Calculated properties

crystal & symmetry & case & functional & remark & result & observed \\
\hline
ordered In$_{0.5}$Al$_{0.5}$Sb & No. 156 & - & PBEsol & - & lowest optical phonon at the zone centre (negative if imaginary) 34.24 cm⁻¹ & - \\
Mg$_{2}$Zn$_{2}$TeSe$_{3}$ & No. 42 & biaxial ε$_{∥}$ = -0.75%, (001) plane & PBE+D3(BJ) & - & electron effective mass 0.14 electron masses & - \\
ordered Sc$_{0.5}$Ga$_{0.5}$N & No. 26 & - & PET-OMAD-S+D3(BJ) (machine-learned potential) & - & volume 12.4 Å³ per atom & - \\
Al$_{2}$Ga$_{2}$P$_{3}$As & No. 6 & - & GW (G0W0@PBE) & - & calculated smallest direct gap 2.143 eV & - \\
ZrRuSi & No. 189 & - & r2SCAN & - & volume 15.9 Å³ per atom & volume = 15.78 Å³/atom (diffraction) \\
EuGeN2 & P3m1 & - & PBE & - & formation energy -0.30 eV per atom & - \\
LiCo$_{6}$Bi$_{4}$ & No. 187 & - & PBEsol & doubtful & formation energy 0.49 eV per atom & - \\
WS2 & P63/mmc & - & LDA & - & volume 16.9 Å³ per atom & volume = 17.68 Å³/atom (diffraction) \\
HfO2 & P42/nmc & at 8 GPa & GW (G0W0@PBE) & - & calculated smallest direct gap 6.313 eV & HfO2 (monoclinic, P21/c) at ambient pressure: smallest direct gap = 5.61 eV (powder, 300 K, diffuse reflectance) \\
BaSb$_{2}$O$_{6}$ & No. 162 & - & RPBE & - & volume 17.2 Å³ per atom & volume = 15.59 Å³/atom (294 K, diffraction) \\
ordered Hf$_{0.5}$Ti$_{0.5}$O$_{2}$ & No. 47 & uniaxial strain ∥ [010]: -1.5% & r2SCAN & - & lattice constant a 3.115 Å; lattice constant b 6.550 Å; lattice constant c 6.677 Å; density 7.078 g/cm³; mean distance to the nearest neighbour 1.993 Å; shortest distance from O to its first shell of neighbours 1.936 Å & unstrained Hf0.5Ti0.5O2 (Pbcn): density = 7.21 g/cm³ \\
Ba$_{5}$EuGe$_{6}$Si$_{2}$ & No. 65 & - & PBE+U & - & magnetic moment 0.50 μB per atom & - \\
Ni2WMoO8 & C2/m & - & PBE+U & - & largest spin moment on one atom 1.800 μB & - \\
H$_{2}$Sb$_{2}$TiO$_{6}$ & No. 164 & - & PBE+D3(BJ) & - & density 4.062 g/cm³; mean distance to the nearest neighbour 1.811 Å; lattice constant a 5.815 Å; lattice constant c 5.437 Å; mean distance from the Ti site to its 6 nearest neighbours 1.950 Å & - \\
SiO$_{2}$ & No. 15 & uniaxial strain ∥ [010]: -1.5% & Tersoff (force field) & - & energy relative to the unstrained cell 0.746 meV/atom; uniaxial stress, positive in tension -0.990 GPa & - \\
HfTaNbSi$_{6}$ & No. 3 & - & PBEsol & - & mean distance from the Nb site to its 10 nearest neighbours 2.715 Å & - \\